crystal; symmetry; system; lab value; theory; remark; result
BaSbCl; Cc; (010) surface, 5.3 Å film; -; DFT (PBEsol); doubtful: it includes the strain energy of another functional's geometry; surface energy per unit area -0.07 J m-2
SnSiO4; P21; (001) surface, thickness t = 9.4 Å; -; DFT (PBE); -; IP 8.16 eV
1T-tin(IV) selenide; -; free-standing 2D crystal, layer number N = 1; -; DFT-LDA; -; IP 6.16 eV
TiSiC2; P63mc; (10-10) surface, thickness t = 11.1 Å; -; DFT (PBE); -; calculated min. direct gap 0.291 eV
Si2P2O; Cmc21; (010) surface, 12.7 Å film; -; PBE0@PBE; -; calculated band gap 2.47 eV
Mg2SSe; R3m; neutral Mg vacancy (next to 3 S and 1 Se), 32-atom host supercell, chemical potentials taken from the elemental phases; -; LAK; doubtful: it includes the strain energy of another functional's geometry; E_f 6.27 eV
In2AlGaO6; R3; -; -; DFT (PBEsol); -; ΔEf -2.14 eV atom⁻¹
LiPtIn2; Fm-3m; neutral Li vacancy, 32-atom host supercell, chemical potentials taken from the elemental phases; -; PET-MAD-S 1.6 (machine-learned potential); -; E_f 0.33 eV
Ba4F4ICl3; I4mm; -; -; DFT (PBEsol); -; me* 0.53 mₑ
cubic STO; Pm-3m; -; volume 11.85 Å³/atom (diffraction); PBE+U; -; atomic volume 12.3 A^3/atom
Hg2Zn3S5; R3m; -; -; Stillinger-Weber (force field); -; atomic volume 21.8 A^3/atom
TaNb2C3; I4/mmm; neutral C vacancy (next to 2 Nb and 4 Ta), 30-atom host supercell, chemical potentials taken from the elemental phases; -; DFT (r2SCAN); -; E_f 0.72 eV
Bi5SbTe9; Cm; neutral antisite Bi on the Te sublattice (site 3 of 6), cell size N_atoms = 30; -; DFT (PBE); -; calculated energy gap between occupied and unoccupied states 0.000 eV
1T-hafnium diselenide; P-3m1; free-standing 2D crystal, 2L; -; LAK; -; E_vac − E_CBM 4.89 eV
AgCuF4; P21/c; (001) surface, thickness t = 5.7 Å; -; DFT (PBE); -; surface energy per unit area 0.11 J m-2
Au2In2SnSb; Pmm2; Pb incorporated on the In sublattice (site 1 of 4), 1/8 substitution; -; LAK; -; N(E) within ~0.4 eV of EF 0.351 states/eV per atom
Cd3SSe2; Imm2; (010) surface, thickness t = 6.4 Å; -; DFT (PBEsol); -; calculated min. direct gap 1.606 eV
CoNiGeSi; Pmn21; -; -; PET-OMat-S (machine-learned potential); -; atomic volume 12.7 A^3/atom
Ca2Pb3Sn3; P-4m2; -; -; DFT (PBE); -; "lattice parameter along the a axis 4.878 Å; unit-cell parameter c 9.746 Å; volumetric mass density 7.575 g/cm^3; average nearest-neighbour interatomic distance 3.433 Å; mean Sn–neighbor distance (12 nearest neighbors) 3.444 Å"
Hf3ZrS5Se3; Pm; neutral S vacancy (site 4 of 5), 36-atom host supercell, chemical potentials taken from the elemental phases; -; r2SCAN+D3(BJ); -; E_f 4.12 eV
Co3NiSi8; Pmmm; Ga incorporated on the Si sublattice (next to 4 Co), 1/16 substitution; -; DFT (r2SCAN); -; N(E) within ~0.4 eV of EF 0.278 states/eV per atom
BaSrTi2O6; Fm-3m; -; -; PET-MAD-S 1.6 (machine-learned potential); doubtful: the cell and its end members may not have kept one structure; mixing enthalpy with respect to I4/mcm SrTiO3 and I4/mcm BaTiO3 7.996 meV per atom
CoSi2; -; (110) film, about 8 Å thick, with Cu for the outermost Si; -; DFT-LDA; -; total magnetic moment per atom 0.00 μB/atom
InGa4As2P3; P1; -; -; DFT (PBE); -; me* 0.07 mₑ
ZrSnGe4Si2O16; Cm; -; -; DFT (PBEsol); -; calculated band gap 2.06 eV
Ge7Si5; P3m1; -; -; DFT-LDA; -; calculated energy gap between occupied and unoccupied states 0.165 eV
InAl2GaAs3Sb; Cm; (010) surface, thickness t = 8.3 Å; -; DFT-LDA; -; IP 5.14 eV
TiSi2-type titanium digermanide; -; -; -; SCAN; -; N(E) within ~0.2 eV of EF 0.345 states/eV per atom
CrPd3Co2O6; C2/m; (010) surface, 12.8 Å film; -; DFT (r2SCAN); -; work function Φ 4.66 eV
β-TaNO; P21/c; (001) surface, 10.3 Å film; -; DFT (PBE); -; E_vac − E_CBM 5.06 eV
rock-salt manganese monoxide; -; (001) surface, thickness t = 10.8 Å; -; PBE+U; "not the ground state; doubtful"; work function Φ 2.99 eV
KRb3H4; Pm-3m; -; -; DFT (PBEsol); -; "hole effective mass (harmonic mean over directions) 0.786 mₑ; GH 9.52 GPa; Hill-averaged Young's modulus 22.97 GPa; highest phonon frequency at q = 0 for the cell used in the calculation 604.9 1/cm; mixing enthalpy with respect to Fm-3m RbH and Fm-3m KH 5.693 meV per atom; polycrystalline Poisson's ratio ν (Hill average) 0.206"